Experiment gives Sb2Te3 (R-3m) at ambient pressure a volume of 31.97 Å³/atom (302 K, diffraction). At the PBE+D3(BJ) level, Sb₂Te₃ (R3̄m) (at 4 GPa) shows a mean atomic volume of 29.2 Å^3/atom.
At the DFT (PBEsol) level, Hf₂CN (R3̄m) (+2% (112̄0) biaxial strain) shows a mean atomic volume of 12.1 Å^3/atom.